Calculated properties

r²SCAN run on Ga4PN3 (space group Cm) finished: Voigt–Reuss–Hill shear modulus = 85.13 GPa, polycrystalline Young's modulus (Hill) = 214.3 GPa, largest normal-mode wavenumber at the simulation cell's Brillouin-zone center = 603.3 cm⁻¹, mixing energy relative to GaN and GaP in the P63mc structure = 228.9 meV atom⁻¹, Poisson's ratio from the Hill-averaged bulk and shear moduli = 0.259, HV (empirical estimate) = 12.86 GPa
SevenNet-0 (machine-learned potential) run on Ba2CdSbO6 (space group Fm-3m) finished: Voigt–Reuss–Hill shear modulus = 46.89 GPa, polycrystalline Young's modulus (Hill) = 122.0 GPa, second-order elastic constant C11 = 165.0 GPa, second-order elastic constant C12 = 71.09 GPa, second-order elastic constant C44 = 46.84 GPa, Poisson's ratio from the Hill-averaged bulk and shear moduli = 0.301
PET-OMAD-S (machine-learned potential) run on magnesite (magnesium carbonate) finished: Voigt–Reuss–Hill shear modulus = 72.61 GPa, polycrystalline Young's modulus (Hill) = 178.7 GPa, second-order elastic constant C11 = 264.6 GPa, second-order elastic constant C12 = 67.45 GPa, second-order elastic constant C13 = 51.28 GPa, second-order elastic constant C33 = 158.2 GPa [experimental value: shear modulus 68 GPa (magnesite), Young's modulus 169.7 GPa (magnesite), C11 260.3 GPa (Brillouin spectroscopy), C12 76 GPa (Brillouin scattering), C13 58.8 GPa (magnesite), C33 156 GPa (magnesite, 298 K)]
MACE-MPA-0 (machine-learned potential) run on Sc2FeRuIn2 (space group Amm2) finished: Voigt–Reuss–Hill shear modulus = 48.46 GPa, polycrystalline Young's modulus (Hill) = 124.6 GPa, Poisson's ratio from the Hill-averaged bulk and shear moduli = 0.286, longitudinal wave velocity of the polycrystalline aggregate = 4.731 km/s, transverse acoustic velocity vT in polycrystalline form = 2.590 km/s, Debye temperature from elastic constants = 326.6 K
PET-OMAD-S+D3(BJ) (machine-learned potential) run on KMgAgTe2 (space group I-4m2) finished: Voigt–Reuss–Hill shear modulus = 12.23 GPa, polycrystalline Young's modulus (Hill) = 32.41 GPa, second-order elastic constant C11 = 61.79 GPa, second-order elastic constant C12 = 13.65 GPa, second-order elastic constant C13 = 17.55 GPa, second-order elastic constant C33 = 57.36 GPa
PET-MAD-S 1.6 (machine-learned potential) run on Ag3C3N3TeS2 (space group Cm) finished: Voigt–Reuss–Hill shear modulus = 4.49 GPa, polycrystalline Young's modulus (Hill) = 12.66 GPa, largest normal-mode wavenumber at the simulation cell's Brillouin-zone center = 2175 cm⁻¹, mixing energy relative to AgCNS and AgCNTe in the R3m structure = 3.604 meV atom⁻¹, Poisson's ratio from the Hill-averaged bulk and shear moduli = 0.411, longitudinal wave velocity of the polycrystalline aggregate = 3.001 km/s
GGA-PBEsol run on Ba4FeCoO6 (space group C2/m) finished: Voigt–Reuss–Hill shear modulus = 43.39 GPa, polycrystalline Young's modulus (Hill) = 113.4 GPa, largest normal-mode wavenumber at the simulation cell's Brillouin-zone center = 492.6 cm⁻¹, largest local magnetic moment (spin contribution) = 2.401 Bohr magnetons, mixing energy relative to Ba2FeO3 and Ba2CoO3 in the Immm structure = -6.493 meV atom⁻¹, Poisson's ratio from the Hill-averaged bulk and shear moduli = 0.307
SevenNet-0 (machine-learned potential) run on Ca2Zn3SSe4 (space group R3m) finished: Voigt–Reuss–Hill shear modulus = 14.06 GPa, polycrystalline Young's modulus (Hill) = 38.19 GPa, second-order elastic constant C11 = 65.50 GPa, second-order elastic constant C12 = 30.49 GPa, second-order elastic constant C13 = 30.75 GPa, second-order elastic constant C33 = 91.96 GPa
GGA-PBEsol run on Li5CuO2Te (space group P4/mmm) finished: Voigt–Reuss–Hill shear modulus = 21.80 GPa, polycrystalline Young's modulus (Hill) = 56.85 GPa, second-order elastic constant C11 = 85.16 GPa, second-order elastic constant C12 = 18.71 GPa, second-order elastic constant C13 = 37.57 GPa
PET-OMat-S (machine-learned potential) run on KRb3BeP2 (space group R3m) finished: Voigt–Reuss–Hill shear modulus = 7.53 GPa, polycrystalline Young's modulus (Hill) = 19.42 GPa, largest normal-mode wavenumber at the simulation cell's Brillouin-zone center = 836.6 cm⁻¹, mixing energy relative to Rb4BeP2 and K4BeP2 in the R-3m structure = 5.734 meV atom⁻¹, Poisson's ratio from the Hill-averaged bulk and shear moduli = 0.289, longitudinal wave velocity of the polycrystalline aggregate = 3.238 km/s
MACE-MPA-0 (machine-learned potential) run on ordered In0.6Al0.4P0.4As0.6 (space group Imm2) finished: Voigt–Reuss–Hill shear modulus = 28.41 GPa, polycrystalline Young's modulus (Hill) = 74.73 GPa, Poisson's ratio from the Hill-averaged bulk and shear moduli = 0.315, HV (empirical estimate) = 4.290 GPa, longitudinal wave velocity of the polycrystalline aggregate = 4.884 km/s, transverse acoustic velocity vT in polycrystalline form = 2.537 km/s
GGA-PBEsol run on HfSeH2 (space group R3m) finished: Voigt–Reuss–Hill shear modulus = 77.01 GPa, polycrystalline Young's modulus (Hill) = 188.8 GPa, second-order elastic constant C11 = 243.3 GPa, second-order elastic constant C12 = 67.38 GPa, second-order elastic constant C13 = 38.69 GPa
SevenNet-0+D3(BJ) (machine-learned potential) run on YInSiGeO7 (space group P1) finished: Voigt–Reuss–Hill shear modulus = 46.42 GPa, polycrystalline Young's modulus (Hill) = 124.0 GPa, largest normal-mode wavenumber at the simulation cell's Brillouin-zone center = 962.7 cm⁻¹, mixing energy relative to YInGe2O7 and YInSi2O7 in the C2 structure = 6.426 meV atom⁻¹, Poisson's ratio from the Hill-averaged bulk and shear moduli = 0.335, longitudinal wave velocity of the polycrystalline aggregate = 6.253 km/s
PET-OMat-S (machine-learned potential) run on ordered Mg3Ta0.5Nb0.5N3 (space group Amm2) finished: Voigt–Reuss–Hill shear modulus = 46.69 GPa, polycrystalline Young's modulus (Hill) = 121.9 GPa, largest normal-mode wavenumber at the simulation cell's Brillouin-zone center = 807.9 cm⁻¹, mixing energy relative to Mg3TaN3 and Mg3NbN3 in the Cmcm structure = 0.075 meV atom⁻¹, Poisson's ratio from the Hill-averaged bulk and shear moduli = 0.305, longitudinal wave velocity of the polycrystalline aggregate = 6.079 km/s
PET-OMat-S+D3(BJ) (machine-learned potential) run on LuTi2TaO8 (space group I-4m2) finished: Voigt–Reuss–Hill shear modulus = 53.18 GPa, polycrystalline Young's modulus (Hill) = 146.3 GPa, second-order elastic constant C11 = 332.8 GPa, second-order elastic constant C12 = 106.4 GPa, second-order elastic constant C13 = 128.3 GPa, second-order elastic constant C33 = 382.9 GPa
r²SCAN run on Ba2ZrPtO6 (space group Fm-3m) finished: Voigt–Reuss–Hill shear modulus = 96.78 GPa, polycrystalline Young's modulus (Hill) = 245.2 GPa, second-order elastic constant C11 = 342.8 GPa, second-order elastic constant C12 = 91.23 GPa, second-order elastic constant C44 = 81.14 GPa
MACE-MPA-0 (machine-learned potential) run on HfNbSi2CGe3 (space group Cm) finished: Voigt–Reuss–Hill shear modulus = 18.24 GPa, polycrystalline Young's modulus (Hill) = 50.64 GPa, Poisson's ratio from the Hill-averaged bulk and shear moduli = 0.388, longitudinal wave velocity of the polycrystalline aggregate = 3.811 km/s, transverse acoustic velocity vT in polycrystalline form = 1.628 km/s, Debye temperature from elastic constants = 213.8 K
MACE-MPA-0 (machine-learned potential) run on Nb3Ir5 (space group Amm2) finished: Voigt–Reuss–Hill shear modulus = 122.7 GPa, polycrystalline Young's modulus (Hill) = 324.1 GPa, Poisson's ratio from the Hill-averaged bulk and shear moduli = 0.321, longitudinal wave velocity of the polycrystalline aggregate = 5.307 km/s, transverse acoustic velocity vT in polycrystalline form = 2.727 km/s, Debye temperature from elastic constants = 363.9 K
PET-OMat-S (machine-learned potential) run on NbPt2Zn3 (space group P4/mmm) finished: Voigt–Reuss–Hill shear modulus = 53.83 GPa, polycrystalline Young's modulus (Hill) = 144.5 GPa, second-order elastic constant C11 = 242.3 GPa, second-order elastic constant C12 = 95.50 GPa, second-order elastic constant C13 = 136.2 GPa, second-order elastic constant C33 = 161.9 GPa
rVV10 run on ordered GaGeTe0.25S0.75 (space group Pm) finished: Voigt–Reuss–Hill shear modulus = 19.43 GPa, polycrystalline Young's modulus (Hill) = 49.24 GPa, largest normal-mode wavenumber at the simulation cell's Brillouin-zone center = 292.8 cm⁻¹, mixing energy relative to GaGeTe and GaGeS in the R-3m structure = 8.368 meV atom⁻¹, Poisson's ratio from the Hill-averaged bulk and shear moduli = 0.267
MACE-MPA-0 (machine-learned potential) run on Sr4PbTe3Se2 (space group Cm) finished: Voigt–Reuss–Hill shear modulus = 22.90 GPa, polycrystalline Young's modulus (Hill) = 56.89 GPa, largest normal-mode wavenumber at the simulation cell's Brillouin-zone center = 135.9 cm⁻¹, mixing energy relative to Sr4PbSe5 and Sr4PbTe5 in the I4/m structure = 11.63 meV atom⁻¹, Poisson's ratio from the Hill-averaged bulk and shear moduli = 0.242, longitudinal wave velocity of the polycrystalline aggregate = 3.587 km/s
PET-OMat-S (machine-learned potential) run on MgY2GeN4 (space group I-42m) finished: Voigt–Reuss–Hill shear modulus = 37.58 GPa, polycrystalline Young's modulus (Hill) = 101.4 GPa, second-order elastic constant C11 = 165.3 GPa, second-order elastic constant C12 = 84.46 GPa, second-order elastic constant C13 = 99.50 GPa, second-order elastic constant C33 = 119.9 GPa
GGA-PBEsol run on CsBaSb (space group P4/nmm) finished: Voigt–Reuss–Hill shear modulus = 6.37 GPa, polycrystalline Young's modulus (Hill) = 16.88 GPa, second-order elastic constant C11 = 25.03 GPa, second-order elastic constant C12 = 14.48 GPa, second-order elastic constant C13 = 9.77 GPa
LDA run on ZrSn2S6 (space group R-3) finished: Voigt–Reuss–Hill shear modulus = 21.27 GPa, polycrystalline Young's modulus (Hill) = 53.96 GPa, second-order elastic constant C11 = 116.6 GPa, second-order elastic constant C12 = 38.26 GPa, second-order elastic constant C13 = 19.34 GPa, second-order elastic constant C33 = 33.88 GPa
r²SCAN run on Cd2SnS2Se (space group P3m1) finished: Voigt–Reuss–Hill shear modulus = 29.07 GPa, polycrystalline Young's modulus (Hill) = 76.54 GPa, second-order elastic constant C11 = 108.2 GPa, second-order elastic constant C12 = 51.49 GPa, second-order elastic constant C13 = 51.03 GPa, second-order elastic constant C33 = 102.4 GPa
GGA-PBEsol run on ordered CdSi1.5Ge0.5O5 (space group P-1) finished: Voigt–Reuss–Hill shear modulus = 75.59 GPa, polycrystalline Young's modulus (Hill) = 194.6 GPa, Poisson's ratio from the Hill-averaged bulk and shear moduli = 0.287, longitudinal wave velocity of the polycrystalline aggregate = 6.858 km/s, transverse acoustic velocity vT in polycrystalline form = 3.747 km/s
EAM (force field) run on Mo2Co (space group I4/mcm) finished: Voigt–Reuss–Hill shear modulus = 126.9 GPa, polycrystalline Young's modulus (Hill) = 326.1 GPa, second-order elastic constant C11 = 415.5 GPa, second-order elastic constant C12 = 192.5 GPa, second-order elastic constant C13 = 169.6 GPa, second-order elastic constant C33 = 380.1 GPa
SevenNet-l3i5 (machine-learned potential) run on SrLaFe2O6 (space group Fm-3m) finished: Voigt–Reuss–Hill shear modulus = 56.93 GPa, polycrystalline Young's modulus (Hill) = 144.8 GPa, largest normal-mode wavenumber at the simulation cell's Brillouin-zone center = 512.9 cm⁻¹, Poisson's ratio from the Hill-averaged bulk and shear moduli = 0.272, longitudinal wave velocity of the polycrystalline aggregate = 5.510 km/s, transverse acoustic velocity vT in polycrystalline form = 3.085 km/s
rVV10 run on LiSeO3F (space group C2/m) finished: Voigt–Reuss–Hill shear modulus = 6.79 GPa, polycrystalline Young's modulus (Hill) = 18.08 GPa, Poisson's ratio from the Hill-averaged bulk and shear moduli = 0.331
PET-OMat-S (machine-learned potential) run on Mg3Rh3In (space group R-3m) finished: Voigt–Reuss–Hill shear modulus = 54.54 GPa, polycrystalline Young's modulus (Hill) = 138.7 GPa, second-order elastic constant C11 = 187.5 GPa, second-order elastic constant C12 = 69.58 GPa, second-order elastic constant C13 = 58.98 GPa, second-order elastic constant C33 = 162.4 GPa
GGA-PBEsol run on Cs2TiBr4Cl2 (space group I4/mmm) finished: Voigt–Reuss–Hill shear modulus = 6.11 GPa, polycrystalline Young's modulus (Hill) = 15.51 GPa, second-order elastic constant C11 = 19.85 GPa, second-order elastic constant C12 = 4.97 GPa, second-order elastic constant C13 = 8.35 GPa
r²SCAN run on stannite Cu2CdGeSe4 (space group I-42m) finished: Voigt–Reuss–Hill shear modulus = 25.06 GPa, polycrystalline Young's modulus (Hill) = 66.56 GPa, second-order elastic constant C11 = 87.05 GPa, second-order elastic constant C12 = 55.82 GPa, second-order elastic constant C13 = 53.71 GPa